When α-Bi2Mo3O12 is calculated with revPBE+D3 (remark: D3 may have made this false; it relaxed far from the starting structure), the unit cell dimension a is 7.527 angstrom, the b lattice parameter is 11.766 angstrom, the lattice constant c is 11.808 angstrom and the angle β between lattice vectors a and c is 109.62 deg. When alpha-P4S3 [Pnma] is calculated with rev-vdW-DF2, the computed direct band gap is 2.32 eV. When perovskite KMgF3 [Pm-3m] is calculated with r²SCAN+D4, the V/N is 13 A^3/atom. In the lab, it shows a volume of 12.67 Å³/atom (diffraction). When gamma-CuBr is calculated with vdW-DF3-opt2, the formation energy is -0.2 eV/atom. Experimentally, it has a formation enthalpy of -104.6 kJ/mol (sphalerite). We ran BEEF-vdW on KAl3(SO4)2(OH)6 [R-3m] and found that its elastic stiffness constant C33 is 49.4 GPa, its elastic stiffness constant C44 is 33.4 GPa and its elastic stiffness constant C66 is 60.7 GPa. When paraelectric SbSI is calculated with revPBE+D3, the K0 is 27 GPa. When intermetallic PrNi5 [P6/mmm] is calculated with r²SCANh, the V/N is 14 A^3/atom. As measured, it has a volume of 14.17 Å³/atom (diffraction). When CePO4 [P21/c] is calculated with r²SCAN+U, the computed bandgap is 1.9 eV. We ran AM05 on barium manganese arsenide (BaMn2As2) [I4/mmm] and found that its V/N is 21 A^3/atom. We ran BLYP on potassium zinc tin selenide (K2ZnSn2Se6) [P4/ncc] (remark: it relaxed far from the starting structure) and found that its formation energy is -0.8 eV/atom. When M-type hexaferrite SrFe12O19 is calculated with r²SCANh, the computed bandgap is 2.2 eV. As measured, it has a smallest direct gap of 1.7 eV. We ran PBE+D3 on PbBrF [P4/nmm] and found that its elastic stiffness constant C33 is 45.5 GPa, its elastic stiffness constant C44 is 19.7 GPa and its elastic stiffness constant C66 is 29.2 GPa. When BaV2O6·H2O [P212121] is calculated with DFT (PBE), the V/N is 14 A^3/atom. We ran B3LYP on argyrodite-type Ag7AsS6 and found that its formation energy is -0.2 eV/atom. In experiments on it, the formation enthalpy is -201.9 kJ/mol (powder, 298 K, EMF with solid electrolyte). When gadolinium silicide (GdSi) [Pnma] is calculated with vdW-DF3-opt2 (remark: in its own antiferromagnetic order), the total magnetic moment per atom is 0.0 μB/atom. In the lab, it shows a saturation moment per atom of 3.65 μB (single crystal, in a saturating field, 4.2 K, pulsed-field magnetization up to 40 T). When intermetallic Ni2VGa [Fm-3m] is calculated with revPBE, the formation energy is -0.3 eV/atom.